First-principles data

rVV10 gives Bi2Se3S (Cm) a theoretical smallest direct gap of 0.733 eV. RS-DDH gives Si2H2Cl4 (P21/c) (+1% uniaxial strain along [001]) a theoretical smallest direct gap of 7.472 eV. B1WC gives rhombohedral NiPbH6 (R-3m) a theoretical smallest direct gap of 3.115 eV. Measurements on BN (hexagonal (layered), P63/mmc) find a smallest direct gap of 6.42 eV (film, 300 K, photocurrent excitation spectroscopy). HSE06 predicts that hexagonal BN (P-6m2) has a theoretical smallest direct gap of 5.853 eV. LDA gives Hg7O3Cl2 (Pbcm) (-2% biaxial strain in the (001) plane) (remark: doubtful: it relaxed to a cell whose proportions differ from the given one's by over 8%) a theoretical smallest direct gap of 0.773 eV. In the lab, C24H12 (P21/c) shows an optical gap of 2.8 eV (film, 100 nm, electron energy-loss spectroscopy). HSE06+D3 gives coronene (C24H12) (at 2 GPa) a theoretical smallest direct gap of 3.100 eV. HSE06 gives trigonal Sc2In3AlN6 (P3m1) (+1.2% biaxial strain in the (0001) plane) a theoretical smallest direct gap of 2.568 eV, an energy relative to the unstrained cell of 4.613 meV/atom and a mean in-plane stress, positive in tension of 5.612 GPa. r²SCAN predicts that monoclinic Cu2In2SiGeSe8 (C2) has a theoretical smallest direct gap of 1.207 eV. PBEsol predicts that monoclinic Ca4H6BrCl (C2/m) has a theoretical smallest direct gap of 1.600 eV. HISS+SOC predicts that C12H12N2Te2 (P-1) (at 3 GPa) has a theoretical smallest direct gap of 2.232 eV. r²SCAN predicts that trigonal BeMg2Se2Te (P3m1) has a theoretical smallest direct gap of 2.892 eV. DD-RSH-CAM gives orthorhombic Cl (Cmce) a theoretical smallest direct gap of 5.322 eV. LMBJ predicts that rhombohedral LiGaMn2O6 (R3) (spins alternating (0001) planes) has a theoretical smallest direct gap of 2.599 eV. GW (G0W0@r2SCAN) gives C10H6S2 (P-1) (at 0.5 GPa) a theoretical smallest direct gap of 4.428 eV. r²SCAN gives orthorhombic Al4ZrGeSe10 (Amm2) a theoretical smallest direct gap of 0.366 eV. LDA gives cubic SiCl4 (I-43m) (at 1 GPa) a theoretical smallest direct gap of 5.462 eV. As measured, unstrained Ag2GeS3 (Cmc21) has a smallest direct gap of 2.13 eV (powder, UV-vis diffuse reflectance). PBEsol gives monoclinic Ag2GeS3 (Cc) (+3% biaxial strain in the (001) plane, other dimensions held) a theoretical smallest direct gap of 0.158 eV. HSE06+D3(BJ) gives triclinic C18H14O2Se2 (P-1) (on the lattice of C18H14O2S2) a theoretical smallest direct gap of 1.478 eV. HSE06 predicts that BaLa2MgS5 (I4/mcm) (-1% uniaxial strain along [110]) has a theoretical smallest direct gap of 2.290 eV. DD-r2SCANH predicts that Zn3SiS2F6 (P-3m1) has a theoretical smallest direct gap of 6.188 eV. HSE06+D3 predicts that orthorhombic CSe2 (Pnma) has a theoretical smallest direct gap of 3.425 eV and a hole mass (harmonic mean over directions) of 1.569 m_e. r2SCAN+rVV10 predicts that rhombohedral MgHg2Zn2Se5 (R3m) has a theoretical smallest direct gap of 0.386 eV. HSE03 gives Li4Sr4As3P (Pm) a theoretical smallest direct gap of 1.600 eV. HSE06 gives trigonal GaAlB2P4 (P3m1) a theoretical smallest direct gap of 1.447 eV.